| formula | symmetry | case | experimental value | method | remark | result |
|---|---|---|---|---|---|---|
| alpha-OSn | P4/nmm, No. 129 | - | - | GGA-PBEsol | - | density of states within about 0.2 eV of the Fermi energy 0.041 states/eV per atom |
| ordered CaTi0.5Zr0.5O3 | P4/mmm, No. 123 | under 4 GPa | - | r²SCAN | - | average volume per atom 12.4 Å^3/atom |
| CoPd | P3m1, No. 156 | +1% equibiaxial strain in (11-20) | - | SevenNet-0 (machine-learned potential) | - | E_strained − E_unstrained 2.027 meV/atom; average in-plane normal stress (+ tensile, − compressive) 2.401 GPa |
| ordered Ga0.5Al1.5PN3 | P3m1, No. 156 | - | - | GGA-PBE | - | density of states within about 0.4 eV of the Fermi energy 0.137 states/eV per atom |
| Au2Gd | P6/mmm, No. 191 | under 3 GPa | - | GGA-PBEsol | - | calculated bandgap energy 0.00 eV |
| MnTe | P6_3/mmc, No. 194 | +2% biaxial strain parallel to (0001), zero out-of-plane strain | MnTe (P63/mmc): band gap 1.3 eV (roughly, an indirect gap, at liquid-helium temperature, on a bulk sample) | r²SCAN | - | calculated bandgap energy 0.44 eV |
| SnSi3O8 | C2 | - | - | revTPSS | - | calculated bandgap energy 3.80 eV |
| HfCo6Ge6 | P6/mmm | -1.6% uniaxial strain along [1-100] | - | SevenNet-l3i5 (machine-learned potential) | - | E_strained − E_unstrained 1.754 meV/atom; uniaxial tensile stress (negative in compression) -2.669 GPa |
| ordered AlSe0.5S0.5 | - | nanosheet | - | HSE06@PBE | - | calculated lowest direct band-gap energy E_dir 3.471 eV |
| Zr6TiN7 | R-3m | - | - | PET-OMat-S (machine-learned potential) | - | ΔEf -1.79 eV/atom |
| Ba3Ni4P4 | Immm, No. 71 | - | - | GGA-PBE | - | average volume per atom 22.9 Å^3/atom |
| ordered Ge1.5Si1.5C | R3m, No. 160 | - | - | revPBE | - | ΔEf 0.49 eV/atom |
| ordered Sc0.5In0.5N | Cm, No. 8 | [001]–[010] shear strain: +1.2% | - | GGA-PBE | - | average distance from each atom to its closest neighbor 2.128 Å; smallest first-neighbour distance of nitrogen 2.105 Å; distance from N to its farthest first-shell neighbor 2.205 Å |
| ordered ReSe0.5Te1.5 | P3m1, No. 156 | - | - | GGA-PBEsol | doubtful | largest atomic spin magnetic moment 0.498 μB |
| ordered Hf0.75Zr0.25O2 | P-4m2, No. 115 | +1% equibiaxial strain in (100) | - | PET-MAD-S 1.6 (machine-learned potential) | - | average volume per atom 11.3 Å^3/atom |
| TaNb2V2N5 | R3m | - | - | GGA-PBEsol | doubtful: it includes the strain energy of another functional's geometry | ΔEf -1.09 eV/atom |